First-principles data

[HSE06@PBE] Pb₆S₅Se (No. 164), (101̄0)-oriented surface, 7.3 Å thick layer: computed direct gap E_g,dir = 1.579 eV
[HSE06] Be₄CdS₃Se₂ (No. 160), (112̄0)-oriented surface, 7.2 Å thick layer: computed direct gap E_g,dir = 3.680 eV
[PBEsol] AlAsB₂P₂ (No. 156): computed direct gap E_g,dir = 1.449 eV
[HSE06@PBE] NaLaOSe (R3m), (11-20) surface, 12.0 Å film: computed direct gap E_g,dir = 2.618 eV
[HSE06@PBE] α-quartz silicon dioxide (No. 152): computed direct gap E_g,dir = 7.845 eV; vs experiment: SiO2 (P42/mnm): optical gap = 8.75 eV (single crystal, 290 K, optical absorption threshold)
[PBEsol+D3(BJ)] ilmenite zinc metastannate, (0001)-oriented surface, 4.7 Å thick layer: computed direct gap E_g,dir = 2.781 eV; vs experiment: bulk ZnSnO3 (R-3): band gap = 3.7 eV (powder, optical absorption)
[HSE06@PBE] Cd2ZnS2Se (Imm2), (100) surface, 4.1 Å film: computed direct gap E_g,dir = 3.162 eV
[WC] potassium zinc oxide K₂Zn₆O₇ (No. 136): computed direct gap E_g,dir = 0.786 eV
[LDA] ordered Ga₀.₂Al₀.₈As (No. 160), (112̄0)-oriented surface, 4.1 Å thick layer: computed direct gap E_g,dir = 2.031 eV
[PBE0@PBE] BiSbTe3 (C2/m), sheet, 2 layers: computed direct gap E_g,dir = 1.204 eV
[r²SCAN] ordered W₀.₅Mo₀.₅Se₂ (No. 51): computed direct gap E_g,dir = 1.201 eV; vs experiment: W0.5Mo0.5Se2 (alloy, P63/mmc): smallest direct gap = 1.56 eV (optical absorption at room temperature)
[PBE+D3(BJ)] CaHF (calcium hydride fluoride) (No. 216), (110)-oriented surface, 11.5 Å thick layer: computed direct gap E_g,dir = 4.643 eV
[r2SCAN+D4] zinc-blende gallium antimonide (No. 216), (110)-oriented surface, 11.0 Å thick layer: computed direct gap E_g,dir = 1.089 eV; vs experiment: bulk GaSb (sphalerite, F-43m): band gap = 0.72 eV (at Γ)
[HSE06@PBE] InGaAlP3 (Cm), (010) surface, 8.0 Å film: computed direct gap E_g,dir = 2.322 eV
[HSE06] Al₃As₂P (No. 156): computed direct gap E_g,dir = 2.851 eV
[HSEsol] CuILuN (No. 156): computed direct gap E_g,dir = 2.536 eV